{"compound": "rutile (titania)", "system": "vanadium incorporated on the Ti sublattice, 1 in 8", "method": "PBEsol", "remark": "doubtful", "ΔE_sub [eV]": 2.34}
{"compound": "2H-silicon carbide", "space_group": "No. 186", "system": "(10-10) face, 8.0 Å film, hydrogen-capped", "method": "PBE", "ionisation energy [eV]": 4.98}
{"compound": "Ag5Pb2O6", "space_group": "No. 162", "system": "neutral interstitial H atom, 26-atom cell", "method": "PBE", "density of electronic states g(E) within roughly 0.4 eV on either side of the Fermi level [states/eV per atom]": 0.148}
{"compound": "Hg3Li", "space_group": "No. 194", "system": "neutral Li-on-Hg antisite, 24-atom cell", "method": "PBE", "average outward displacement of the defect's nearest neighbors [Å]": -0.062, "maximum atomic displacement in the host lattice [Å]": 0.335}
{"compound": "MgGeO3 (magnesium metagermanate)", "space_group": "No. 12", "method": "rigid-ion Morse (force field)", "bulk elastic modulus [GPa]": 124, "observed": "MgGeO3 (ilmenite structure, R-3): bulk modulus = 187 GPa (isothermal, pressure derivative assumed 4, static compression)"}
{"compound": "HfTiO4 (hafnium titanate)", "space_group": "No. 11", "system": "(010) face, 5.5 Å film", "method": "HSE06", "calculated band gap Eg [eV]": 5.30, "observed": "HfTiO4 (orthorhombic, Pbcn): optical gap = 3.42 eV (film, annealed, indirect allowed transition, XPS Hf:Ti 0.38:0.62, optical absorption)"}
{"compound": "Cs2CdSeSO6", "space_group": "No. 160", "method": "PBEsol", "bulk elastic modulus [GPa]": 39}
{"compound": "CsPbI2Br perovskite", "space_group": "No. 123", "method": "PBE+D3(BJ)", "remark": "doubtful: it includes the strain energy of another functional's geometry", "formation energy referenced to the Pm-3m phases of CsPbBr3 and CsPbI3 [meV/atom]": 2.830}
{"compound": "α-lithium aluminum oxide", "space_group": "No. 166", "system": "Pb incorporated on the Al sublattice, under +1% of biaxial strain in the (0001) plane ({111} on the underlying cubic axes), 1 in 13", "method": "PBEsol+D3(BJ)", "total spin magnetic moment of the cell [μ_B]": 1, "maximum spin magnetic moment on a single atom [μ_B]": 0.255}
{"compound": "K5BaSrSb3", "space_group": "I-4m2", "method": "PET-MAD-S 1.6 (machine-learned potential)", "average volume per atom [Å³ per atom]": 43.2}
{"compound": "Mg14AgSb", "space_group": "No. 187", "method": "LDA", "density of electronic states g(E) within roughly 0.4 eV on either side of the Fermi level [states/eV per atom]": 0.378}
{"compound": "NaBaP", "space_group": "No. 189", "method": "SevenNet-l3i5 (machine-learned potential)", "average volume per atom [Å³ per atom]": 29.1, "observed": "volume = 28.37 Å³/atom (diffraction)"}
{"compound": "cubic tricesium hexafluoroaluminate", "system": "(110) face, 6.5 Å film", "method": "r2SCAN+rVV10", "calculated band gap Eg [eV]": 5.72}
{"compound": "TiMo3S8", "space_group": "No. 187", "system": "neutral Mo vacancy (site 1 of 2), 36-atom cell", "method": "LDA", "density of electronic states g(E) within roughly 0.4 eV on either side of the Fermi level [states/eV per atom]": 0.357}
{"compound": "TiS2", "space_group": "P-3m1", "system": "sheet, 2 layers", "method": "PBE+D3(BJ)", "remark": "doubtful", "density of electronic states g(E) within roughly 0.2 eV on either side of the Fermi level [states/eV per atom]": 0.144}
{"compound": "Pt2SSe2Te", "space_group": "Cm", "system": "(010) surface, 3.8 Å film", "method": "PBE", "conduction band minimum below the vacuum level [eV]": 4.06}
{"compound": "Ga2Al3Sb5", "space_group": "No. 5", "system": "(100) face, 9.7 Å film", "method": "PBEsol", "calculated smallest direct gap [eV]": 0.528}
{"compound": "ZrTiGeSi3", "space_group": "No. 5", "system": "(100) face, 8.6 Å film", "method": "PBE", "density of electronic states g(E) within roughly 0.2 eV on either side of the Fermi level [states/eV per atom]": 0.447}
{"compound": "Cd5ZnS2Se4", "space_group": "P3m1", "system": "neutral Zn interstitial, 36-atom cell", "method": "r²SCAN", "maximum atomic displacement in the host lattice [Å]": 0.131}
{"compound": "TiNbSi2", "space_group": "No. 71", "system": "(100) face, 7.1 Å film", "method": "PBE", "mean nearest-neighbor separation [Å]": 2.573, "distance between the top and bottom atomic planes of the slab [Å]": 5.394, "min. internuclear distance [Å]": 2.535}
{"compound": "NiSi (nickel monosilicide)", "system": "(100) thin film, about 10 Å thick, with Al for the outermost Si", "method": "LDA", "mean nearest-neighbor separation [Å]": 2.260, "out-of-plane distance between the outermost atoms [Å]": 9.312, "nearest-neighbour separation between a substitutional atom and the host film [Å]": 2.316}
{"compound": "HfZrTiN3", "space_group": "Imm2", "method": "PET-OMat-S (machine-learned potential)", "bulk elastic modulus [GPa]": 248}
{"compound": "BiSbTe3", "space_group": "No. 166", "system": "nanosheet, 1 layer", "method": "SevenNet-0+D3(BJ) (machine-learned potential)", "formation enthalpy [eV atom⁻¹]": -0.11}
{"compound": "KLuF4", "space_group": "R-3m", "system": "(11-20) surface, 7.7 Å film", "method": "HSE06@PBE", "ionisation energy [eV]": 9.89}